First-principles data

## MgGa2, (0001) film, about 10 Å thick
LDA (VWN) results
calculated VBM–CBM gap: 0.00 eV

## SeTe (space group P2₁2₁2₁, No. 19)
HSE12s results
calculated VBM–CBM gap: 0.00 eV
experiment: Se0.5Te0.5 (alloy, P3121): optical gap = 0.75 eV (approximate, nominal composition, optical absorption)

## CdPb₅S₆ (space group C2/m, No. 12)
HISS results
calculated VBM–CBM gap: 1.52 eV

## GeO₄Si(010) (space group Cmmm, No. 65), slab thickness = 9.2 Å
PBEsol results
calculated VBM–CBM gap: 2.03 eV

## As₂RhSc₆ (space group P6̄2m, No. 189)
HSE06 results
calculated VBM–CBM gap: 0.00 eV

## Ag₃CuIn(100) (space group Pnma, No. 62), slab thickness = 13.9 Å
HSE12 results
calculated VBM–CBM gap: 0.00 eV

## In2TeS4 (space group I4/m)
HSE06 results
calculated VBM–CBM gap: 2.49 eV

## Mo₃Se₇TeV (space group Cm, No. 8)
HSEsol results
calculated VBM–CBM gap: 0.00 eV

## LiN₃(112̄0) (space group R3̄m, No. 166), slab thickness = 6.5 Å
WC results
calculated VBM–CBM gap: 3.95 eV

## Pt4NiCu4 (space group I4/mmm), (001) surface, 3.7 Å film
HSE06 results
calculated VBM–CBM gap: 0.00 eV

## Ir₄NiRh₅(110) (space group P4/mmm, No. 123), slab thickness = 5.7 Å
r²SCAN results
calculated VBM–CBM gap: 0.00 eV

## AuV₈(110) (space group I4/mmm, No. 139), slab thickness = 12.5 Å
vdW-DF3-opt1 results
calculated VBM–CBM gap: 0.00 eV

## Mg₂O₃Zn (space group C2/c, No. 15)
ωB97X results
calculated VBM–CBM gap: 9.44 eV

## FeTaZr₂(110) (space group P4mm, No. 99), slab thickness = 10.9 Å
HSE06 results
calculated VBM–CBM gap: 0.00 eV

## Au₂Ge₂Rh₂S₃Se₅ (space group Cm, No. 8)
GW (G0W0@r2SCAN) results
calculated VBM–CBM gap: 0.84 eV

## CuPt₂ (space group Cmcm, No. 63)
MS1 results
calculated VBM–CBM gap: 0.00 eV

## Fe₂NiW (space group P4/mmm, No. 123)
WC results
calculated VBM–CBM gap: 0.00 eV

## AlCa₂Si(010) (space group Amm2, No. 38), slab thickness = 19.9 Å
HISS results
calculated VBM–CBM gap: 0.00 eV

## NaCl-type GdP
PBEsol results
calculated VBM–CBM gap: 0.00 eV

## Cd₂CsKP₂ (space group C2/m, No. 12)
N12-SX results
calculated VBM–CBM gap: 1.09 eV

## Hf₂Ru(110) (space group P4/mmm, No. 123), slab thickness = 4.5 Å
HSE06 results
calculated VBM–CBM gap: 0.00 eV

## BaPdSn (space group P213), (001) surface, 14.2 Å film
BEEF-vdW results
calculated VBM–CBM gap: 0.00 eV

## S₄SeSr₅ (space group C2/m, No. 12)
HSEsol results
calculated VBM–CBM gap: 3.20 eV

## IrB (space group P-6m2), (11-20) surface, 13.6 Å film
HSE06 results
calculated VBM–CBM gap: 0.00 eV

## LaRhGa (space group P4/nmm)
WC results
calculated VBM–CBM gap: 0.00 eV

## SnS (space group Cmc21), sheet, 5 layers
LDA results
calculated VBM–CBM gap: 1.00 eV
experiment: SnS (Pnma): optical gap = 1.41 eV (film, 4 layers, 1.8 nm, optical absorbance)

## Cu₄In₄S₄SeTe₃ (space group P1, No. 1)
PBEsol results
calculated VBM–CBM gap: 0.00 eV

## Al₂GaInO₆(100) (space group C2/c, No. 15), slab thickness = 8.0 Å
LDA results
calculated VBM–CBM gap: 2.10 eV

## CaMgCu (space group P21/c)
r²SCAN results
calculated VBM–CBM gap: 0.00 eV

## Ga₃NPSb (space group P3m1, No. 156)
r²SCAN results
calculated VBM–CBM gap: 0.00 eV

## CaIr2RhAl4 (space group R-3m), (10-10) surface, 3.6 Å film
HSE06 results
calculated VBM–CBM gap: 0.00 eV

## Pd₂S₃Se (space group Pc, No. 7)
HSE06 results
calculated VBM–CBM gap: 0.86 eV